DFT results

| Compound | Symmetry | Functional | Result | experimental value |
|---|---|---|---|---|
| rhombohedral Mg1 S2 Sn1 | R-3m | HSE06+D3 | computed least direct gap 1.38 eV; density 4.23 g/cm³ | - |
| cubic F6 H4 K1 Y3 | Fm-3m | HSE06 | computed least direct gap 4.40 eV; density 3.75 g/cm³ | - |
| Re2O7 | R-3 | HSE06 | computed least direct gap 5.12 eV | - |
| trigonal Hf1 Ni1 S2 | P3m1 | HSE06 | computed least direct gap 1.23 eV; computed band gap with spin-orbit coupling 0.66 eV | - |
| tetragonal bismuth oxyiodide | P4/nmm | r2SCAN+rVV10 | computed least direct gap 2.18 eV | smallest direct gap = 1.94 eV (298 K, optical absorption) |
| tetragonal Hf1 O4 Sn2 | P42/mbc | HSE06 | computed least direct gap 2.57 eV | - |
| trigonal Cd1 Mg2 O3 | P-3m1 | HSE06 | computed least direct gap 3.83 eV | - |
| tetragonal Cs3 Cu1 F12 Pb4 | I-42m | HSE06 | computed least direct gap 2.76 eV; computed band gap with spin-orbit coupling 2.57 eV; density 5.34 g/cm³; energy above competing phases 74 meV/atom | - |
| trigonal Ni5 O15 Sb4 | P3c1 | HSE06 | computed least direct gap 2.15 eV; density 6.70 g/cm³; energy above competing phases 50 meV/atom | - |
| cubic francium oxide | Fm-3m | HSE06 | computed least direct gap 2.78 eV; computed band gap with spin-orbit coupling 1.89 eV | - |
| KGd3S4F2 | P-3m1 | HSE06 | computed least direct gap 3.74 eV; computed band gap with spin-orbit coupling 2.95 eV | - |
| cubic Ca1 Lu2 O4 | Fd-3m | HSE06 | computed least direct gap 5.53 eV | - |
| cubic lutetium pyrogermanate | - | HSE06 | computed least direct gap 5.59 eV; computed band gap with spin-orbit coupling 5.38 eV | - |
| chalcostibite CuSbS2 | Pnma | HSE06 | computed least direct gap 1.67 eV | smallest direct gap = 1.45 eV (powder, diffuse reflectance) |
| rock-salt lead sulfide | - | HSE06 | computed least direct gap 0.81 eV | smallest direct gap = 0.41 eV (rocksalt, 300 K) |
| monoclinic Al20 Ga6 Na2 Ni1 O41 | C2/m | HSE06 | computed least direct gap 4.42 eV; density 4.15 g/cm³; energy above competing phases 20 meV/atom | - |
| hexagonal B2 Be1 Si2 | P63mc | HSE06 | computed least direct gap 2.22 eV | - |
| orthorhombic vanadium monosulfide | Pmmn | HSE06 | computed least direct gap 2.42 eV | - |
| Ba3Sr3Lu2Ir2O12 | R32 | HSE06 | computed least direct gap 3.55 eV; computed band gap with spin-orbit coupling 3.39 eV | - |
| white P | P-1 | HSE06 | computed least direct gap 3.79 eV | band gap = 1.9 eV (fibrous red phosphorus) |
| Ca2LaZn2Si2O8(AsO4) | I41/acd | HSE06 | computed least direct gap 4.68 eV | - |
| tetragonal Be5 F20 Hg2 Mg3 | I41/a | HSE06 | computed least direct gap 6.34 eV | - |
| K6Ir2O9 | Pmmn | r2SCANh | computed least direct gap 1.54 eV; density 4.26 g/cm³; energy above competing phases 13 meV/atom | - |
| orthorhombic perovskite barium hafnium sulfide | - | HSE06 | computed least direct gap 2.06 eV; computed band gap with spin-orbit coupling 1.95 eV | - |